Simulation summary

Q: What does r²SCAN+U give for ScTi2O5 [Cc]?
A: The cell volume per atom is 11.3 Å^3/atom.

Q: What does r²SCANh give for monoclinic Y2O3 [C2/m]?
A: The cell volume per atom is 13.7 Å^3/atom.
Experiment gives Y2O3 (Ia-3) a volume of 14.90 Å³/atom (295 K, diffraction).